Calculated properties

Compound	Symmetry	System	Theory	Volume per atom [Å3/atom]	experiment
GaZn2Ge	R3m, no. 160	-	GGA-PBEsol	17.6	-
TiAg	P-6m2, no. 187	1:1 superlattice	GGA-PBEsol	16.4	TiAg (P4/mmm): volume 17.17 Å³/atom (diffraction)
PbCd3Se4	Cm, no. 8	-	r2SCAN+rVV10	28.5	-
ordered Sn0.5Ge0.5Se0.5Te0.5	R3m, no. 160	-	BEEF-vdW	30.1	-